DFT (PBE) run on ZrSi2 in Cmcm, (001) surface, 5.5 Å film finished: N(E) within ~0.2 eV of EF = 0.515 states/eV per atom
hybrid DFT (HSE06) run on Sn₂Cd₂Cu₄Te₇S in Cm, #8 (remark: doubtful: it includes the strain energy of another functional's geometry) finished: formation energy referenced to the I4̄2m phases of Cu₂CdSnTe₄ and Cu₂CdSnS₄ = 15.78 meV per atom
DFT (PBE) run on Zn₃AlPd₂Pt₂ in Fmm2, #42 (remark: doubtful: it includes the strain energy of another functional's geometry) finished: ΔHf = -0.63 eV atom⁻¹
DFT (PBEsol) run on GaAlIn₂PAs₃ in Pmm2, #25 finished: bulk modulus B = 66 GPa
DFT (r2SCAN) run on Ti2HfCN2 in P-3m1 finished: N(E) within ~0.4 eV of EF = 0.316 states/eV per atom
PET-MAD-S 1.6 (machine-learned potential) run on PdPt₄ in C2/m, #12 finished: atomic volume = 15.3 Å³ per atom
DFT (PBEsol) run on ScGaO3 in R3c, N substituting for O, 16.7% N finished: calculated widest band gap in the vicinity of the Fermi level = 1.952 eV, calculated energy gap between occupied and unoccupied states = 0.433 eV
optB86b-vdW run on InCuCoSb in Pmn2₁, #31, As replacing Sb, 25% As-doped finished: N(E) within ~0.4 eV of EF = 0.627 states/eV per atom
DFT (r2SCAN) run on alpha-cristobalite-like CO₂(001) in P4₁2₁2, #92, 12.7 Å thick film finished: CBM depth below vacuum = 3.13 eV
DFT (PBE) run on CdGa4As4Se in R3m, (11-20) surface, 6.2 Å film finished: E_vac − E_VBM = 5.13 eV
DFT (PBEsol) run on RhAsI in P3m1, #156, isolated sheet, 1 layer thick (remark: doubtful) finished: work function Φ = 4.62 eV
hybrid DFT (HSE06) run on NbP(110) in I4₁md, #109, 3.5 Å thick film finished: work function Φ = 4.09 eV
AM05 run on ordered Sn₀.₅Ge₀.₅ in Pmma, #51 finished: atomic volume = 29.0 Å³ per atom
DFT (PBEsol) run on PbSn₂S₂Se in Cmcm, #63 finished: Sn–neighbour distance averaged over the 6 closest atoms = 2.922 Å
DFT (r2SCAN) run on ZnCuO₂ in R3m, #160, In replacing Zn, 25% In-doped finished: N(E) within ~0.4 eV of EF = 0.463 states/eV per atom
DFT (r2SCAN) run on GePb₂(100) in I4̄m2, #119, 4.7 Å thick film finished: N(E) within ~0.2 eV of EF = 0.661 states/eV per atom
RPBE+D3 run on InAlPSb in R3m finished: N(E) within ~0.4 eV of EF = 0.091 states/eV per atom
SevenNet-l3i5 (machine-learned potential) run on GaIn₂AlO₆ in R3, #146 finished: Debye temperature derived from elastic moduli = 522.0 K
PET-OMat-S (machine-learned potential) run on ordered Si₂.₅Sn₀.₅C₂ in P1, #1 finished: atomic volume = 13.2 Å³ per atom
DFT (PBE) run on MoTiSi₂(100) in Pmn2₁, #31, 5.9 Å thick film finished: E_surf = 1.89 J/m2
DFT-LDA run on GeSb2Se4 in R3m, sheet, 1 layer finished: ΔHf = -0.21 eV atom⁻¹
DFT (PBEsol) run on AlVLi₂O₄(100) in Pmmn, #59, 6.1 Å thick film finished: average distance from each atom to its closest neighbor = 1.842 Å, z_max − z_min of the slab's atomic positions = 4.338 Å, min. internuclear distance = 1.756 Å
DFT (PBE) run on PdPtSi₂(100) in Pmn2₁, #31, 7.1 Å thick film finished: N(E) within ~0.4 eV of EF = 0.417 states/eV per atom
DFT (PBEsol) run on CaCuP in P63/mmc, (11-20) surface, 8.1 Å film finished: E_vac − E_VBM = 3.73 eV
DFT-LDA run on InTe in R3m, #160 finished: atomic volume = 34.2 Å³ per atom; vs experimental value: InTe (Fm-3m): volume 29.22 Å³/atom (diffraction)
DFT (PBEsol) run on CuPt-ordered In₀.₅Ga₀.₅Sb(112̄0), 8.9 Å thick film finished: CBM depth below vacuum = 3.97 eV
DFT (PBEsol) run on Sc₂YN₃(010) in Immm, #71, 4.6 Å thick film finished: calculated Eg = 0.41 eV
rev-vdW-DF2 run on ScGe2SbTe5 in P3m1, Ga substituting for Ge (site 2 of 2), 1 in 8 finished: lattice parameter a = 4.202 Å, cell parameter along the c axis = 17.11 Å, average bond length at the dopant site (6 nearest neighbors) = 3.023 Å, relative change in volume per atom = -0.283 %
MACE-MPA-0 (machine-learned potential) run on wolframite-type TaScO₄(001) in P2/c, #13, 5.2 Å thick film finished: E_surf = 1.08 J/m2
PBE+D3(BJ) run on InAlGa2PAs3 in Pm finished: atomic volume = 23.6 Å³ per atom
WC run on rock-salt TiN in Fm-3m, (110) surface, 7.5 Å film (remark: doubtful: it includes the strain energy of another functional's geometry) finished: E_surf = 2.98 J/m2
r²SCAN+D3(BJ) run on NbHfS₄ in P3̄m1, #164 finished: N(E) within ~0.4 eV of EF = 0.334 states/eV per atom